Calculated properties

- tetragonal Mn2OSe in P-4m2, no. 115, (001) biaxial strain, ε∥ = +2%, ε⊥ = 0: PBEsol calculated E_gap 0.00 eV
- hexagonal TiNbN2 in P-6m2, no. 187: PBE calculated E_gap 0.00 eV
- orthorhombic FeIn2O4 in Imma, no. 74: PBE+U unit-cell parameter a 6.300 Å, b-axis length 6.503 Å, cell parameter along the c axis 9.112 Å
- trigonal MnFe2PtGe2 in P3m1, no. 156: MACE-MPA-0 (machine-learned potential) atomic volume 13.6 A^3/atom
- GeSi2 in P3m1: PBEsol unit-cell parameter a 3.892 Å, cell parameter along the c axis 9.527 Å, mass per unit volume 3.422 g/cm^3, average nearest-neighbor distance ⟨dNN⟩ 2.373 Å, minimum first-shell distance around Ge 2.388 Å, maximum first-shell Ge–neighbour separation r_max 2.403 Å
- trigonal ordered In0.25Ga0.75Te0.5Se0.5 in P3m1, no. 156, (0001) biaxial strain, ε = -2.4%: r2SCAN+D4 calculated E_gap 0.91 eV
- orthorhombic Ga3PAs2 in Imm2, no. 44, -1.5% [001] uniaxial strain: PET-OMAD-S (machine-learned potential) (remark: without LO-TO splitting) ω_max(Γ) 353 cm⁻¹
- hexagonal BaPtSb in P-6m2, no. 187: PBEsol (remark: doubtful) ⟨vF⟩ 4.224 10⁵ m/s
- orthorhombic ordered AgCoAl0.5Ga0.5O3 in Pmm2, no. 25, spin-unpolarized: PBE density of electronic states g(E) within roughly 0.4 eV on either side of the Fermi level 0.465 states/eV per atom, E − E(FM start) 457.2 meV per Co atom
- monoclinic TiS3 in P2_1/m, no. 11: GW (G0W0 from PBE) (remark: doubtful: the step to a band edge, which was taken from another method's bands, may not hold here) calculated Eg^dir 0.955 eV; vs experiment: optical gap 1.0 eV (rounded literature value)
- monoclinic SnSi2O6 in C2, no. 5, (001) biaxial strain, ε = -1.6%: rigid-ion Morse (force field) E_strained − E_unstrained 1.445 meV per atom, mean biaxial stress (tension positive) -0.982 GPa
- cubic BiI in Pm-3m, no. 221: LDA ⟨vF⟩ 7.739 10⁵ m/s
- monoclinic Sc2AlN3 in C2/c, no. 15, (100) biaxial strain, ε∥ = +1.5%, ε⊥ = 0: PBEsol E_strained − E_unstrained 7.333 meV per atom, mean biaxial stress (tension positive) 8.007 GPa
- CuAu-ordered Al0.5Ga0.5As in P-4m2, no. 115: PBEsol Voigt–Reuss–Hill shear modulus 40.41 GPa, Hill-averaged Young's modulus 102.0 GPa, ΔE relative to Pmn21 -7.21 meV per atom
- rutile TiO2 in P4_2/mnm, no. 136, (001) biaxial strain, ε = +1%: revPBE softest optical mode frequency at q = 0 (negative if unstable) -155.7 cm⁻¹, one-third of the trace of the high-frequency dielectric tensor 7.743, long-wavelength index of refraction (isotropic average) 2.783; vs experiment: unstrained TiO2 (rutile, P42/mnm): electronic permittivity 7.37 (weighted mean over directions), refractive index 2.616 (at 589 nm, lower of two principal indices)
- orthorhombic LiInOTe in Pmm2, no. 25, (001) biaxial strain, ε = -0.75%: r2SCAN (remark: doubtful: it relaxed to a cell whose proportions differ from the given one's by over 8%; without LO-TO splitting) ω_max(Γ) 440 cm⁻¹